Calculated properties

At the DFT-r2SCAN level, rhombohedral Hf2Ta3C5 [R-3m] (3 GPa) shows a DOS within ~0.2 eV of EF of 0.236 states/eV per atom.
According to MACE-MPA-0 (machine-learned potential), hexagonal Ta2Ga [P63/mmc] has an enthalpy of formation of -0.13 eV per atom.
According to LAK, cubic SrNbO3 has a mean atomic volume of 13.8 Å^3/atom. In experiments on SrNbO3 (Pnma), the volume is 13.07 Å³/atom (diffraction).
At the HSE06@PBE level, chalcopyrite AgAlTe2 (+2.25% (001) biaxial strain, out-of-plane dimension fixed) shows a theoretical band gap of 1.68 eV. Measurements on unstrained AgAlTe2 (chalcopyrite, I-42d) find a band gap of 2.27 eV (direct).
According to rev-vdW-DF2, monoclinic ZrSn2S6 [C2/m] has a conduction-band effective mass of 0.72 m₀.
At the DFT-HSE06 level, cubic K2TaVO6 [Fm-3m] (cell parameters taken from K2TaNbO6) shows a theoretical band gap of 1.67 eV.
According to PBEsol+D3(BJ), trigonal Ga2TeSe [P-3m1] (+3.6% (0001) biaxial strain, out-of-plane dimension fixed) has an energy difference ΔE with respect to the unstrained lattice of 21.18 meV atom⁻¹ and a mean biaxial stress (tension positive) of 3.285 GPa.
According to DFT-PBE, orthorhombic Fe2Pt3Ni3 [Pmmm] has a net magnetic moment μ of 1.18 μB per atom.